Calculated properties

Task: estimate the r2SCAN result for Fe2CoPd [I4/mmm].
Answer: DOS within ~0.2 eV of EF 0.821 states/eV per atom, avg. Fermi velocity vF 3.608 10⁵ m/s, spin polarisation in the vicinity of the Fermi level -69.73 % and maximum local spin moment 2.994 μ_B

Q: What does r2SCAN give for tetragonal lanthanum antimonide [P4/mmm] (constrained to the PuSb lattice)?
A: The DOS within ~0.2 eV of EF is 0.849 states/eV per atom and the avg. Fermi velocity vF is 3.401 10⁵ m/s.

Task: estimate the r2SCAN+rVV10 result for TaTe2 [R3m] (at 6 GPa).
Answer: DOS within ~0.2 eV of EF 0.786 states/eV per atom and avg. Fermi velocity vF 3.014 10⁵ m/s

Task: estimate the PBEsol result for Sr2Cu3O5 [Immm].
Answer: DOS within ~0.2 eV of EF 0.498 states/eV per atom

Q: What does r2SCAN give for hexagonal Y3RhAgPdGa3 [P-6] (uniaxially strained by +1.5% along [11-20])?
A: The DOS within ~0.2 eV of EF is 0.742 states/eV per atom, the strain energy is 0.924 meV/atom and the uniaxial stress (tension positive) is 0.926 GPa.

Task: estimate the optB88-vdW result for tetragonal WMoGeSi3 [P4mm] ((001) in-plane biaxial strain of +2.25%).
Answer: DOS within ~0.2 eV of EF 0.110 states/eV per atom, strain energy 18.56 meV/atom and ⟨σ∥⟩ (tension positive) 8.931 GPa

Q: What does optB88-vdW give for rhombohedral Pd3In4 [R-3m]?
A: The DOS within ~0.2 eV of EF is 0.409 states/eV per atom.

Task: estimate the TPSS result for CdSn4Te5 [I4/mmm].
Answer: DOS within ~0.2 eV of EF 0.105 states/eV per atom

Q: What does PBEsol give for monoclinic Ag2CuIn4 [C2/m]?
A: The DOS within ~0.2 eV of EF is 0.369 states/eV per atom.

Q: What does HSE06 give for trigonal Li3YBi2 [P-3m1]?
A: The DOS within ~0.2 eV of EF is 0.035 states/eV per atom.

Task: estimate the HSE06 result for tetragonal U2Rh2In [P4/mbm].
Answer: DOS within ~0.2 eV of EF 0.617 states/eV per atom, spin polarisation in the vicinity of the Fermi level 21.81 % and maximum local spin moment 1.915 μ_B

Task: estimate the r2SCAN result for tetragonal Lu4FeCd3 [P4/mmm].
Answer: DOS within ~0.2 eV of EF 0.506 states/eV per atom, Hill shear modulus 36.00 GPa, VRH-averaged elastic modulus E 92.87 GPa, elastic stiffness c11 122.4 GPa, elastic stiffness c12 37.24 GPa and elastic stiffness c13 63.86 GPa

Q: What does r2SCAN+D3(BJ) give for trigonal HfZrTaTe6 [P3m1]?
A: The DOS within ~0.2 eV of EF is 0.402 states/eV per atom.

Q: What does r2SCAN give for rhombohedral Sc4AgNi2Hg [R-3m]?
A: The DOS within ~0.2 eV of EF is 0.671 states/eV per atom, the Hill shear modulus is 35.03 GPa, the VRH-averaged elastic modulus E is 94.23 GPa, the elastic stiffness c11 is 149.6 GPa, the elastic stiffness c12 is 79.96 GPa and the elastic stiffness c13 is 75.22 GPa.

Task: estimate the SCAN result for tetragonal Fe3Pt [P4/mmm].
Answer: DOS within ~0.2 eV of EF 0.718 states/eV per atom, spin polarisation in the vicinity of the Fermi level -65.20 % and maximum local spin moment 3.066 μ_B
Measurements on Fe3Pt (Pm-3m) find an ordered moment of 2.7 μB (for Fe).

Task: estimate the r2SCAN result for CaZnBiSb [I4/mmm] (+1% biaxial strain in the (100) plane, other dimensions held).
Answer: DOS within ~0.2 eV of EF 0.126 states/eV per atom, strain energy 1.508 meV/atom and ⟨σ∥⟩ (tension positive) 0.857 GPa

Task: estimate the AM05 result for tetragonal LaAu2Cd2 [I4/mmm].
Answer: DOS within ~0.2 eV of EF 0.494 states/eV per atom

Q: What does HSE06 give for monoclinic SnAg2SbBi2 [Cm]?
A: The DOS within ~0.2 eV of EF is 0.278 states/eV per atom.

Q: What does r2SCAN give for tetragonal TiPdSi2 [P4/mmm] ((001) in-plane biaxial strain of +1%)?
A: The DOS within ~0.2 eV of EF is 0.448 states/eV per atom, the avg. Fermi velocity vF is 4.598 10⁵ m/s, the strain energy is 1.969 meV/atom and the ⟨σ∥⟩ (tension positive) is 2.161 GPa.

Q: What does HSE06 give for tetragonal ErCoC [P42/mmc] (uniaxially strained by -1.6% along [100])?
A: The DOS within ~0.2 eV of EF is 0.213 states/eV per atom, the spin polarisation in the vicinity of the Fermi level is 22.05 % and the maximum local spin moment is 2.970 μ_B.

Q: What does r2SCAN give for tetragonal FeCoPd6 [P4/mmm] (under an applied pressure of 10 GPa)?
A: The DOS within ~0.2 eV of EF is 0.718 states/eV per atom, the spin polarisation in the vicinity of the Fermi level is -51.02 % and the maximum local spin moment is 3.440 μ_B.

Task: estimate the r2SCAN result for orthorhombic RuCrSb2 [Pmc21].
Answer: DOS within ~0.2 eV of EF 0.286 states/eV per atom, spin polarisation in the vicinity of the Fermi level -22.43 % and maximum local spin moment 3.362 μ_B

Task: estimate the LDA result for cubic TiCo4Pt [F-43m] ((111) in-plane biaxial strain of -0.5%).
Answer: DOS within ~0.2 eV of EF 1.662 states/eV per atom, spin polarisation in the vicinity of the Fermi level -58.61 %, maximum local spin moment 1.209 μ_B, magnetocrystalline anisotropy energy (MAE, easy axis positive) 0.030 meV/atom, K_MCA (> 0 for an easy axis) 0.415 MJ/m³ and orbital contribution to the magnetic moment of the most magnetic element 0.033 μ_B

Q: What does MS0 give for trigonal V2Re7 [P-3m1] ((0001) in-plane biaxial strain of -0.8%)?
A: The DOS within ~0.2 eV of EF is 0.768 states/eV per atom.

Q: What does PBEsol give for tetragonal V4Fe5Ga [P4/mmm]?
A: The DOS within ~0.2 eV of EF is 1.082 states/eV per atom, the spin polarisation in the vicinity of the Fermi level is 59.12 %, the maximum local spin moment is 0.934 μ_B, the magnetocrystalline anisotropy energy (MAE, easy axis positive) is 0.000 meV/atom, the K_MCA (> 0 for an easy axis) is -0.006 MJ/m³ and the orbital contribution to the magnetic moment of the most magnetic element is 0.008 μ_B.

Task: estimate the LDA result for TiSnPtTe6 [Cm] (-3.6% biaxial strain in the (010) plane, other dimensions held).
Answer: DOS within ~0.2 eV of EF 0.309 states/eV per atom

Task: estimate the PBEsol result for orthorhombic FeZn5 [Cmmm].
Answer: DOS within ~0.2 eV of EF 0.398 states/eV per atom, spin polarisation in the vicinity of the Fermi level -31.47 % and maximum local spin moment 1.963 μ_B

Q: What does r2SCAN give for tetragonal Al3Ag2Cu2 [I4mm] (constrained to the Co3Ag2Cu2 lattice)?
A: The DOS within ~0.2 eV of EF is 0.247 states/eV per atom.

Q: What does BLYP give for hexagonal LaZnGa [P63mc]?
A: The DOS within ~0.2 eV of EF is 0.179 states/eV per atom.

Q: What does LAK give for cubic perovskite SrNbO3 [Pm-3m] (at 5 GPa)?
A: The DOS within ~0.2 eV of EF is 0.238 states/eV per atom.

Task: estimate the PBEsol result for Gd3O2F4 [I4/mmm].
Answer: DOS within ~0.2 eV of EF 1.578 states/eV per atom, spin polarisation in the vicinity of the Fermi level -92.63 %, Hill shear modulus 55.43 GPa, VRH-averaged elastic modulus E 138.4 GPa, elastic stiffness c11 150.5 GPa and elastic stiffness c12 16.74 GPa

Q: What does HISS give for orthorhombic Pd3S [Cmcm] (+3% [100] uniaxial strain, lateral dimensions fixed)?
A: The DOS within ~0.2 eV of EF is 0.187 states/eV per atom.